## Ni2CuAl [P4/mmm]
r2SCAN results
atomic volume: 11.2 A^3/atom

## InVO4 [Cmcm]
PET-OMat-S+D3(BJ) (machine-learned potential) results
atomic volume: 14.0 A^3/atom
measured: volume = 13.53 Å³/atom (diffraction)

## TiZrO4 [Pmc21]
r2SCAN results
atomic volume: 18.6 A^3/atom

## InAlP2 [P-4m2], +0.5% (110) biaxial strain
PBEsol results
atomic volume: 22.9 A^3/atom

## WMo2STe3Se2 [Cm], -3% (001) biaxial strain
BEEF-vdW results
atomic volume: 23.8 A^3/atom

## Cd2Zn3O5 [Cm], uniaxial [100] strain of -2.4%
PET-MAD-S 1.6 (machine-learned potential) results
atomic volume: 13.2 A^3/atom

## SrIn5 [P6/mmm]
HSE06 results
atomic volume: 28.0 A^3/atom

## wurtzite AlAs [P63mc], +2.4% uniaxial strain along [0001]
AM05 results
atomic volume: 23.4 A^3/atom
measured: unstrained AlAs (F-43m): volume = 22.67 Å³/atom (diffraction)

## trimanganese silicide [Pm-3n]
HISS results
remark: doubtful
atomic volume: 16.0 A^3/atom
measured: Mn3Si (Fm-3m): volume = 11.67 Å³/atom (diffraction)

## YPd6Zn [P4/mmm]
r2SCAN results
atomic volume: 15.9 A^3/atom

## BeCu2SnTe4 [I-4], uniaxial [100] strain of -1.6%
PBEsol results
atomic volume: 26.2 A^3/atom

## Sr4Ag [Pm-3m]
vdW-DF2 results
atomic volume: 50.9 A^3/atom

## InSnSb [P63mc], uniaxial [0001] strain of +1.2%
LDA results
atomic volume: 28.2 A^3/atom

## Li2AgInCl6 [R3]
r2SCAN results
atomic volume: 21.8 A^3/atom

## Al3BN2P2 [P-4m2]
MACE-MPA-0 (machine-learned potential) results
atomic volume: 13.1 A^3/atom

## HfCuGa2 [P4/mmm]
HSE06 results
atomic volume: 15.9 A^3/atom

## CrNb2CN2 [Immm], +3% (010) biaxial strain
PBEsol results
atomic volume: 10.5 A^3/atom

## Cd2SeTe [P-4m2], uniaxial [001] strain of -0.75%
HSE06 results
atomic volume: 32.0 A^3/atom

## Nb3Ru2Mo2 [R-3m]
PET-OMAD-S (machine-learned potential) results
atomic volume: 15.6 A^3/atom

## HfPt2S2Se4 [Cm]
rVV10 results
atomic volume: 22.5 A^3/atom

## WMoIrPt [Pmmm]
r2SCAN+rVV10 results
atomic volume: 14.9 A^3/atom

## Ga2Si4O11 [P-1]
HSE06+D3(BJ) results
atomic volume: 13.4 A^3/atom

## GaAlSb2 [P2/m]
PBEsol+D4 results
atomic volume: 28.7 A^3/atom

## RuRh2Pt [I-4m2], uniaxial [001] strain of +1%
r2SCAN+rVV10 results
atomic volume: 14.0 A^3/atom